Benchmark for Na3Fe2Se4 (Pnma)

Volume: calculated: DFT (r2SCAN) 23.53 Å³/atom | lab: 23.45 Å³/atom (diffraction)